First-principles data

CHGNet 0.3.0 (machine-learned potential) predicts that VTi5O10 (space group Amm2, #38) (+3% isotropic strain within the (001) plane) has a mean atomic volume of 12.1 Å³ per atom.
DFT (LDA) gives NiMnP2S6 (space group C2, #5) (-3.6% isotropic strain within the (001) plane) a mean atomic volume of 16.3 Å³ per atom.
SevenNet-0+D3(BJ) (machine-learned potential) gives paraelectric TaLiO3 a mean atomic volume of 10.7 Å³ per atom. In the lab, TaLiO3 (R3c) shows a volume of 10.56 Å³/atom (diffraction).
SevenNet-l3i5 (machine-learned potential) gives L10 ZnPt (+1% isotropic strain within the (001) plane) a mean atomic volume of 14.8 Å³ per atom. Experiment gives unstrained ZnPt (P4/mmm) a volume of 14.40 Å³/atom (diffraction).